Simulation summary

* TaMoTe4 (Pmn2_1): r2SCAN+rVV10 calculated band-gap energy 0.0 eV
* FrTaCl6 (F-43m): HSEsol calculated band-gap energy 4.1 eV
* SiHTe (R-3): r²SCAN calculated band-gap energy 2.2 eV
* LaCuZnAs2 (Cm): HSE06 calculated band-gap energy 0.3 eV
* Rb2SnGeF6 (Pm): HSE06 calculated band-gap energy 4.7 eV
* NaOH·2H2O (Pmm2): r²SCAN calculated band-gap energy 4.4 eV
* LiBO2 (Pna2_1): DD-r2SCANH calculated band-gap energy 12.3 eV [experiment: LiBO2 (P21/c): optical gap 7.56 eV (vacuum-UV transmission cutoff)]
* RbBi2F7 (C2/m): HSE06 calculated band-gap energy 6.4 eV
* RbV(AsO4)2 (C2/m): HSE06 calculated band-gap energy 2.4 eV
* K2Bi3 (Fmmm): HSE06 calculated band-gap energy 0.0 eV
* BaBiO2Cl (Cmcm): r²SCAN calculated band-gap energy 3.7 eV [experiment: band gap 3.71 eV (powder, UV-vis diffuse reflectance)]
* NaAgF2 (Fd-3m): HSE06 calculated band-gap energy 3.4 eV
* Li3BeF5 (P-42_1m): TASK calculated band-gap energy 11.7 eV
* Ra2AcBiO6 (I4/m): r2SCANh calculated band-gap energy 3.4 eV
* LiSn2Te3 (Immm), treated as non-magnetic: r²SCAN calculated band-gap energy 0.0 eV
* LiTlMoO4 (P6_3): HSE06 calculated band-gap energy 4.9 eV